Simulation summary

## WReO6 (P4/mmm), P = 5 GPa
vdW-DF-cx results
volume: 13.3 Å³ per atom

## TiFeAs (P-62m)
PET-OMat-S (machine-learned potential) results
volume: 13.9 Å³ per atom

## LiC6 (P6/mmm)
GFN1-xTB (tight binding) results
volume: 8.5 Å³ per atom

## wurtzite BeTe
MACE-MPA-0 (machine-learned potential) results
volume: 23.4 Å³ per atom

## LuCu4Al8 (I4/mmm), +0.5% isotropic strain within the (001) plane
PET-MAD-S 1.6 (machine-learned potential) results
volume: 14.8 Å³ per atom

## TlNaO (P4/nmm)
GGA-PBEsol results
volume: 20.1 Å³ per atom

## TiNbO4 (P-4m2)
PET-OMat-S (machine-learned potential) results
volume: 10.6 Å³ per atom

## NbWS4 (P-6m2), +1% biaxial strain in the (0001) plane
DFT-LDA results
volume: 17.9 Å³ per atom

## zinc-blende ZnSe (F-43m), +3% biaxial strain in the (111) plane
Stillinger-Weber (force field) results
volume: 23.6 Å³ per atom
experiment: unstrained ZnSe (F-43m): volume 22.55 Å³/atom (diffraction)

## RbLaTi2O6 (P4/mmm)
WC results
volume: 12.0 Å³ per atom

## ordered Sb2S1.5Te1.5 (C2/m), -1% isotropic strain within the (001) plane
PBE+D3(BJ) results
volume: 27.9 Å³ per atom

## SrAl2TiO6 (R32)
SevenNet-0 (machine-learned potential) results
volume: 10.4 Å³ per atom